cubic HfNiSi(110) in F-43m, 4.0 Å slab by PET-OMat-S (machine-learned potential) => surface energy 2.07 J/m²
orthorhombic MgSiN2 in Pna21, neutral Mg interstitial, 32-atom cell by r2SCAN+rVV10 => computed widest gap near the Fermi level 2.073 eV, computed gap between filled and empty levels 2.073 eV [experiment: undoped MgSiN2 (wurtzite-type superstructure, orthorhombic, Pna21): band gap 5.6 eV (powder, X-ray absorption and emission spectroscopy)]